{"compound": "Th2Ni17", "space_group": "P63/mmc", "system": "neutral Th vacancy (20-fold site), 38-atom cell", "method": "DFT (PBEsol)", "N(E) within ~0.4 eV of E_F [states/eV per atom]": 1.465, "DOS spin polarization near E_F [%]": -42.64, "total magnetization of the cell [μ_B]": 13.31, "max. atomic spin moment m_s [μ_B]": 0.600}
{"compound": "MoWP2Br2", "system": "sheet", "method": "HSE06 hybrid DFT", "remark": "doubtful", "ionization potential (IP) [eV]": 3.7}
{"compound": "diamond-cubic Ge", "space_group": "Fd-3m", "lab value": "volume = 22.63 Å³/atom (298 K, diffraction)", "method": "DFT-LDA", "cell volume per atom [Å^3/atom]": 22}
{"compound": "calcium orthoplumbate", "space_group": "Pbam, no. 55", "lab value": "band gap = 2.94 eV (orthorhombic, powder)", "method": "HSE06 hybrid DFT", "calculated max. energy gap near E_F [eV]": 2.729, "calculated energy gap between occupied and unoccupied states [eV]": 2.729}
{"compound": "thallium gallium ditelluride", "space_group": "I4/mcm, no. 140", "method": "DFT (PBE)", "incompressibility [GPa]": 21}
{"compound": "SiGe", "space_group": "C2/c, no. 15", "system": "(001) facet, film thickness: 8.3 Å, termination: H", "method": "HSE06@PBE", "ionization potential (IP) [eV]": 5.3}
{"compound": "Zr2OsCu", "space_group": "P4/mmm, no. 123", "method": "DFT (PBEsol)", "N(E) within ~0.2 eV of E_F [states/eV per atom]": 0.805, "average electron speed at the Fermi level [10⁵ m/s]": 3.275}
{"compound": "Al3PAs2", "space_group": "P3m1, no. 156", "system": "(11-20) facet, t_film = 6.0 Å", "method": "PBE+D3", "remark": "doubtful: it includes the strain energy of another functional's geometry", "specific surface energy [J m⁻²]": 1.0}
{"compound": "BaSr3S6", "space_group": "Imm2, no. 44", "method": "PBEsol+D3(BJ)", "cell volume per atom [Å^3/atom]": 24}
{"compound": "Zn3InSe3S", "space_group": "P4/mmm, no. 123", "method": "DFT (PBEsol)", "N(E) within ~0.4 eV of E_F [states/eV per atom]": 0.124, "frequency of the highest optical mode at Γ in the computed cell [1/cm]": 264.2}
{"compound": "Na2CdPb", "space_group": "F-43m, no. 216", "system": "(110) facet, t_film = 10.6 Å", "method": "WC", "WF [eV]": 2.6}
{"compound": "Zr3GeO8", "space_group": "I-42m", "system": "Nb substituting for Zr (4-fold site), 1 in 6", "method": "RPBE", "total magnetization of the cell [μ_B]": 1, "max. atomic spin moment m_s [μ_B]": 0.413}
{"compound": "L12 NbCo3", "space_group": "Pm-3m, no. 221", "method": "DFT (PBE)", "N(E) within ~0.2 eV of E_F [states/eV per atom]": 0.972, "average electron speed at the Fermi level [10⁵ m/s]": 2.644}
{"compound": "L10 AuCu", "system": "(110) facet, t_film = 4.0 Å", "method": "DFT (PBEsol)", "specific surface energy [J m⁻²]": 1.4}
{"compound": "InAlPAs", "space_group": "R3m, no. 160", "system": "neutral As-on-In antisite defect, 28 atoms per supercell", "method": "HSE06@PBE", "calculated max. energy gap near E_F [eV]": 0.986, "calculated energy gap between occupied and unoccupied states [eV]": 0.986}
{"compound": "TaSn3Se8", "space_group": "P2/m, no. 10", "system": "ultrathin sheet, layer number N = 1", "method": "DFT (PBEsol)", "WF [eV]": 5.3}
{"compound": "tetragonal chromium monoboride", "system": "(110) facet, t_film = 4.1 Å", "method": "DFT (PBEsol)", "specific surface energy [J m⁻²]": 3.3}
{"compound": "pseudobrookite magnesium dititanate", "system": "(001) facet, t_film = 15.2 Å", "method": "PET-OMAD-S (machine-learned potential)", "specific surface energy [J m⁻²]": 1.3}
{"compound": "zinc-blende aluminium phosphide", "system": "(110) facet, t_film = 13.6 Å", "lab value": "bulk AlP (F-43m): band gap = 2.43 eV", "method": "DFT (PBEsol)", "calculated VBM–CBM gap [eV]": 1.0}
{"compound": "TiTaNb2C2", "space_group": "P3m1", "method": "TPSS", "N(E) within ~0.4 eV of E_F [states/eV per atom]": 0.576}
{"compound": "HfWO4", "space_group": "Cmmm, no. 65", "method": "DFT (PBE)", "incompressibility [GPa]": 234}
{"compound": "orthorhombic platinum monosilicide", "method": "rev-vdW-DF2", "N(E) within ~0.2 eV of E_F [states/eV per atom]": 0.222}
{"compound": "WC-type vanadium mononitride", "system": "(11-20) facet, t_film = 4.1 Å", "lab value": "VN (Fm-3m): work function = 2.75 eV (thermionic emission)", "method": "DFT (PBE)", "WF [eV]": 4.0}
{"compound": "Pt3S2Se4", "space_group": "C2/m, no. 12", "method": "DFT (PBEsol)", "remark": "without LO-TO splitting", "top zone-centre optical mode [1/cm]": 313}
{"compound": "D023 zirconium trialuminide", "space_group": "I4/mmm, no. 139", "method": "rev-vdW-DF2", "N(E) within ~0.4 eV of E_F [states/eV per atom]": 0.272}
{"compound": "ScGaAlN3", "space_group": "P3m1", "system": "(11-20) surface, 9.2 Å film", "method": "HSEsol", "EA [eV]": 3.0}
{"compound": "HfSnO4", "system": "slab cut parallel to the (010) plane, ~7 Å thick ({100} of the parent tetragonal lattice)", "method": "DFT (PBEsol)", "ionization potential (IP) [eV]": 7.7}
{"compound": "Mo2SeTe3", "space_group": "P3m1, no. 156", "system": "neutral Te vacancy (site 2 of 3), 24 atoms per supercell", "method": "mBJ", "total magnetization of the cell [μ_B]": 0.064, "max. atomic spin moment m_s [μ_B]": 0.025}
{"compound": "Zr2TiSnN4Cl4", "space_group": "Fmm2, no. 42", "system": "ultrathin sheet, 2L", "method": "DFT-LDA", "remark": "doubtful", "EA [eV]": 5.6}
{"compound": "MgZnGeO4", "space_group": "C2/m, no. 12", "method": "r2SCAN meta-GGA", "calculated max. energy gap near E_F [eV]": 2.930, "calculated energy gap between occupied and unoccupied states [eV]": 2.930}
{"compound": "Ge6Si", "space_group": "P1, no. 1", "system": "Ga substitutional on Ge (site 1 of 12), site fraction 1/24", "method": "MACE-MPA-0 (machine-learned potential)", "substitution energy E_sub [eV]": 0.1}
{"compound": "MnNiGe", "space_group": "P6_3/mmc, no. 194", "system": "Al substitutional on Ge, -2% biaxial strain in the (0001) plane (indexed on the ordered cell), 16.7% Al doping", "method": "DFT (PBE)", "a-axis length [Å]": 4.003, "cell length c [Å]": 5.298, "avg. dopant–NN distance (3 neighbors) [Å]": 2.322, "relative change in mean atomic volume [%]": -0.391}